How well do first-principles methods describe Pb3(B3O7)(NO3) (Pnma)?

Volume. Calculations give 13.99 Å³/atom with HSE06, 13.62 Å³/atom with r²SCAN, 14.58 Å³/atom with GGA-PBE, 13.97 Å³/atom with PBE0, 14.8 Å³/atom with vdW-DF2, 13.32 Å³/atom with HSEsol, 14.78 Å³/atom with BEEF-vdW, 13.73 Å³/atom with optB88-vdW, 13.97 Å³/atom with LAK, 12.79 Å³/atom with LDA, 13.56 Å³/atom with vdW-DF3-opt2, 13.7 Å³/atom with rev-vdW-DF2, 13.59 Å³/atom with GGA-PBEsol and 13.42 Å³/atom with r2SCAN0. Measurements give 13.46 Å³/atom (293 K, diffraction).